DFT-LDA run on RbCl2F (space group P4/mmm) finished: volume = 24.4 Å³/atom
r²SCAN run on Sc4Si3Ge (space group Cm) finished: density = 3.816 g/cm³, mean distance to the nearest neighbour = 2.609 Å, lattice constant a = 8.000 Å, lattice constant b = 7.375 Å, lattice constant c = 5.355 Å, β of the conventional cell = 111.9 °
r²SCAN run on AlTiW2 (space group P4_2/mmc, tetragonal) finished: formation energy = -0.14 eV/atom
HSE run on CuRh (space group P4/nmm, tetragonal) (remark: doubtful: it includes the strain energy of another functional's geometry) finished: formation energy = 0.03 eV/atom
GGA-PBEsol run on Ru6ZrSi4 (space group P-6m2, hexagonal) finished: lowest optical phonon at the zone centre (negative if imaginary) = 98.28 cm⁻¹
M05 run on ordered W0.25Mo0.75S1.5Te0.5 (space group P3m1, trigonal) finished: theoretical band gap = 1.68 eV
GGA-PBEsol run on InPtNb3Hf (space group P1, triclinic) finished: theoretical band gap = 0.00 eV
r²SCAN run on Cu4AgCa (space group F-43m, cubic) finished: volume = 15.0 Å³/atom
HSE run on Ni3V2O8 (space group Cmce) finished: volume = 10.7 Å³/atom; vs lab value: volume = 10.70 Å³/atom (diffraction)
r²SCAN run on BaRu2SiP (space group I4mm) finished: formation energy = -0.88 eV/atom
SevenNet-l3i5 (machine-learned potential) run on SrCo2Sn2 (space group I4/mmm) (remark: without LO-TO splitting) finished: highest zone-center phonon frequency = 195 cm-1
r²SCAN run on Sn2SiC (space group P3m1) finished: lowest optical phonon at the zone centre (negative if imaginary) = 60.56 cm⁻¹
MACE-MPA-0 (machine-learned potential) run on GaY2Lu3N6 (space group P-6m2, hexagonal) finished: bulk modulus = 121 GPa
r²SCAN run on Rh2MoTi3 (space group P4/mmm, tetragonal) finished: resistivity times mean free path, ρλ (along c) = 19.94 10⁻¹⁶ Ω m²
SOGGA run on Au3WMg2 (space group P4/mmm, tetragonal) finished: formation energy = -0.15 eV/atom
r²SCAN run on B19 RhMo, +1.5% shear, axes [100] and [001] finished: density of states within about 0.2 eV of the Fermi level = 0.744 states/eV per atom, mean Fermi velocity = 5.206 10⁵ m/s, energy relative to the unstrained cell = 0.836 meV/atom, shear stress = 1.443 GPa